Task: estimate the DFT (r2SCAN) result for the (111) surface of B33 HfNi (space group Cmcm) (no spin).
Answer: work function 4.06 eV

Task: estimate the the RPA on formation and cohesion (on PBEsol's orbitals) result for RbAlF4 (space group P4/mbm).
Answer: formation energy by the RPA -3.57 eV per atom and cohesive energy by the RPA 4.63 eV per atom

In the lab, MnO2 (rutile, P42/mnm) shows an ordered moment of 2.34 μB (for Mn, neutron scattering).
Q: What does DFT (r2SCAN) give for MnO2 (space group Pbcn)?
A: The largest atomic moment is 2.37 μB, the magnetisation is 0.00 T and the lead of parallel spins over the best other order is -46.7 meV per magnetic atom.

Q: What does hybrid DFT (HSE06) give for WAs2Te2 (space group P3m1)?
A: The theoretical band gap is 1.12 eV.

Task: estimate the r2SCAN+rVV10 result for Na2LaGdTe4 (space group R-3m).
Answer: theoretical band gap 1.62 eV

Task: estimate the HSE06+D3 result for zircon-type EuAsO4.
Answer: largest atomic moment 5.89 μB, magnetisation 0.87 T and lead of parallel spins over the best other order 0.0 meV per magnetic atom

Measurements on BiSBr (Pnma) find a smallest direct gap of 1.97 eV (nanostructure, diffuse reflectance).
Task: estimate the hybrid DFT (HSE06) result for demicheleite-(Br) (BiSBr) (space group Pnma).
Answer: theoretical least direct gap 2.78 eV

Experimentally, SrS2 (C2/c) has a band gap of 2.47 eV (nanostructure, diffuse reflectance).
Q: What does hybrid DFT (HSE06) give for SrS2 (space group I4/mcm)?
A: The theoretical band gap is 2.35 eV.